First-principles data

formula, space group, system, method, remark, result, experiment
HgZn₃Se₂Te₂, "P3m1, #156", -1.5% uniaxial strain parallel to [112̄0], SevenNet-0+D3(BJ) (machine-learned potential), -, lowest optical phonon at the zone centre (negative if imaginary) 21.94 cm⁻¹, -
ordered SrS₀.₅Te₀.₅, "P4/mmm, #123", lattice fixed to that of Ba₂STe, DD-RSH-CAM, -, theoretical smallest direct gap 3.577 eV, -
PtAu₂Zn, "I4̄m2, #119", -, DFT-r2SCAN, without LO-TO splitting, top optical phonon 162 cm⁻¹, -
Cs2ScBiTe4, P2/m, -, DFT-PBEsol, -, shear modulus (Hill average) 16.61 GPa; Young's modulus (Hill average) 42.00 GPa; highest zone-centre vibration of the computed cell 196.1 cm⁻¹; Poisson's ratio (Hill average) 0.264; longitudinal speed of sound in a polycrystal 3.003 km/s; transverse speed of sound in a polycrystal 1.700 km/s, -
CdAs₂, "I4₁22, #98", -0.8% uniaxial strain parallel to [001], mBJ, -, theoretical smallest direct gap 1.471 eV, -
BaAg₂GeSSe₃, "P1, #1", -, DFT-HSE06, -, lattice constant a 6.496 Å; lattice constant b 6.552 Å; lattice constant c 6.557 Å; density 5.438 g/cm³; mean distance to the nearest neighbour 2.498 Å; shortest distance from S to its first shell of neighbours 2.221 Å, -
Ti₂GaSb₃, "P4̄m2, #115", -, OFR2, -, energy of formation -0.4 eV per atom, -
SrAgRhH6, F-43m, -, sX-LDA, -, theoretical smallest direct gap 4.417 eV, -
Ni₄MgIn₅Sn₂, "P4̄2m, #111", -, DFT (LDA), -, density of states within about 0.4 eV of the Fermi level 0.427 states/eV per atom; energy of mixing from Ni4Mg3In5 and Ni4In5Sn3 in the P-43m structure -3.930 meV/atom, -
L21 TaCo₂Ga, -, "(001) biaxial strain, ε = -2.4%", DFT-r2SCAN, -, volume 13 Å³ per atom, unstrained TaCo2Ga (Fm-3m): volume = 12.99 Å³/atom (diffraction)
Sm₂Rh₆BC, "Fm3̄m, #225", -, DFT-PBEsol, -, volume 14 Å³ per atom, -
Na₂GeBr₂Cl₂, "Cmmm, #65", +3% uniaxial strain parallel to [010], PBE0, -, theoretical band gap 4.4 eV, -